formula & symmetry & case & method & remark & result & experiment \\
\hline
MgGa2PbN4 & I-42m & - & mTASK & - & conduction-band effective mass 0.16 m₀ & - \\
ordered Ga$_{0.75}$Al$_{0.25}$P$_{0.5}$As$_{0.5}$ & Pmm2 & at 0.5 GPa & GGA-PBEsol & - & min. optical phonon freq. at Γ (imag. as negative) 67.79 cm^-1 & - \\
beta-dimagnesium silicide & - & at 6 GPa & SG4 & without LO-TO splitting & top zone-centre optical mode 332 cm^-1 & Mg2Si (Fm-3m) at ambient pressure: highest zone-centre phonon 267 cm⁻¹ (at 300 K) \\
In$_4$N$_3$As & P3m1 & -1.2% uniaxial strain along [0001] & GGA-PBEsol & - & min. optical phonon freq. at Γ (imag. as negative) 31.64 cm^-1 & - \\
ordered Sc$_{0.5}$Ga$_{0.25}$Al$_{0.25}$N & I-4 & +1.6% biaxial strain in the (001) plane & HSE & - & calculated minimum direct band gap 4.221 eV & - \\
bismuth orthotantalate (BiTaO$_4$) & Pnc2 & - & MACE-MPA-0+D3(BJ) (machine-learned potential) & - & ΔE$_f$ -2.4 eV per atom & - \\
MgPbSe$_2$ & Pmn2$_1$ & - & GGA-PBEsol & - & conduction-band effective mass 0.43 m₀ & - \\
Ta3Pd & Cmmm & - & HSE & - & calculated band gap 0.0 eV & - \\
ordered MgAl$_{1.5}$In$_{0.5}$Se$_4$ & R-3m & - & DD-RSH-CAM & - & calculated band gap 2.3 eV & - \\
Hg3SSeTe & #8 & - & Stillinger-Weber (force field) & - & bulk modulus B 52 GPa & - \\
Pb$_5$HgS$_6$ & P-3m1 & - & MGGAC & - & conduction-band effective mass 0.22 m₀ & - \\
ordered Ta$_{0.5}$Nb$_{0.5}$W$_{0.5}$Mo$_{0.5}$ & P4mm & - & GGA-PBEsol & - & room-temperature resistivity 4 μΩ·cm & - \\
ZrTaAs2 & P-6m2 & - & MS-PBEl & - & volume 19 A^3/atom & - \\
RbCdClBr$_2$ & P2$_1$/m & - & GGA-PBEsol & - & G$_{Hill}$ 7.32 GPa; E$_{Hill}$ 19.26 GPa; VRH Poisson's ratio 0.315; v$_L$ (polycrystal) 2.560 km/s; speed of sound (shear waves, polycrystal) 1.331 km/s & - \\
Cs$_2$GeCl$_2$I$_2$ & I4/mmm & on the lattice of Cs2SnCl2I2 & r²SCAN & - & mean nearest-neighbour distance 3.118 Å; average distance from the Ge site to its 4 nearest neighbors 2.805 Å & - \\
ordered Zn$_{0.5}$Cd$_{0.5}$AlGaO$_4$ & C2/m & - & MACE-MPA-0 (machine-learned potential) & - & volume 11 A^3/atom & - \\
Sc$_3$In & P6$_3$/mmc & on the lattice of Ti3In & LDA (VWN) & - & density of states within about 0.2 eV of the Fermi energy 1.657 states/eV per atom & - \\
Ca$_2$Ti$_2$SnO$_8$ & C2/m & - & HSE & - & ΔE$_f$ -2.9 eV per atom & - \\
Ta$_2$HfSi$_3$C$_6$ & P3m1 & - & r²SCAN & without LO-TO splitting & top zone-centre optical mode 779 cm^-1 & - \\
V$_4$FeMo$_3$ & Fmmm & - & r²SCAN & - & density of states within about 0.2 eV of the Fermi energy 0.675 states/eV per atom & - \\
tungsten(V) oxytribromide (WOBr$_3$) & C2/m & +2% uniaxial strain along [100] & r²SCAN+rVV10 & - & volume 25 A^3/atom & - \\
CsRb2At3 & P-3m1 & +1% biaxial strain in the (0001) plane, other dimensions held & GGA-PBEsol & - & min. optical phonon freq. at Γ (imag. as negative) 28.57 cm^-1; mean clamped-ion dielectric constant 3.138; static refractive index n(0) averaged over directions 1.771; n$_e$ − n$_o$ 0.002 & - \\
MgYInCu & F-43m & - & LDA & - & density of states within about 0.2 eV of the Fermi energy 0.344 states/eV per atom; average Fermi velocity 7.463 10⁵ m/s & - \\
ordered Ga$_{0.8}$Al$_{0.2}$P$_{0.4}$Sb$_{0.6}$ & R3m & - & TASK & - & calculated band gap 0.3 eV & - \\